formula, symmetry, functional, average volume per atom [Å^3/atom], experiment
Cs2Fe4SbP3, Amm2, PET-OMat-S (machine-learned potential), 22.4, -
Cu2ZnGa2Se5, "Cm, no. 8", LDA, 21.1, -
KHgS, "C2/m, no. 12", PET-OMAD-S (machine-learned potential), 27.4, -
manganese thiogallate (MnGa2S4), "R3m, no. 160", rev-vdW-DF2, 20.3, MnGa2S4 (C2/c): volume 20.77 Å³/atom (diffraction)
SrCa7N4H4, "R3m, no. 160", HSE06, 16.4, -
NiCu2Al2, "Cm, no. 8", r2SCAN+rVV10, 12.1, -
WCo5, P-62m, PBEsol, 10.9, -
SbSe2, "P-1, no. 2", PET-MAD-S 1.6+D3(BJ) (machine-learned potential), 28.0, -